Simulation summary

When Nb4AlC2P (P-6m2) is calculated with r2SCAN meta-GGA, the formation energy from the elements is -0.73 eV/atom.
When CaRuO3 (R-3) is calculated with r2SCAN meta-GGA, the formation energy from the elements is -1.99 eV/atom.
We ran r2SCAN meta-GGA on Ba4Lu6O13 (Iba2) and found that its formation energy from the elements is -3.45 eV/atom.
We ran r2SCAN meta-GGA on HfCo2Zn (P4/mmm) and found that its formation energy from the elements is -0.17 eV/atom.
We ran r2SCAN meta-GGA on AcPu2N4 (Fd-3m) and found that its formation energy from the elements is -1.39 eV/atom.
We ran r2SCAN meta-GGA on CsZnPO4 (P21/c) and found that its formation energy from the elements is -2.32 eV/atom.
We ran r2SCAN meta-GGA on CaPbBi2O6 (R3) and found that its formation energy from the elements is -1.59 eV/atom.
We ran r²SCAN+rVV10 on CsCu2PdCl8 (C2/m) and found that its formation energy from the elements is -0.97 eV/atom.
When MgZn4In (F-43m) is calculated with r2SCAN meta-GGA, the formation energy from the elements is -0.01 eV/atom.
When CuZn6Ga (P4/mmm) is calculated with r2SCAN meta-GGA, the formation energy from the elements is 0.03 eV/atom.
We ran r2SCAN meta-GGA on WRh6Sn (P4/mmm) and found that its formation energy from the elements is -0.33 eV/atom.
When AuSn (Pnma) is calculated with r2SCAN meta-GGA, the formation energy from the elements is -0.10 eV/atom. As measured, AuSn (P63/mmc) has a formation enthalpy of -30.5 kJ/mol (at 273 K, by metal solution calorimetry).
We ran r2SCAN meta-GGA on TaNb2W3Mo6 (Immm) and found that its formation energy from the elements is -0.12 eV/atom.
When Sr2AgGa4Sn3 (P-4m2) is calculated with r2SCAN meta-GGA, the formation energy from the elements is -0.34 eV/atom.
We ran r2SCAN meta-GGA on Y2AgIn2 (C2/m) and found that its formation energy from the elements is -0.53 eV/atom.
We ran r²SCAN+rVV10 on PtN2S2 (C2/m) and found that its formation energy from the elements is -0.27 eV/atom.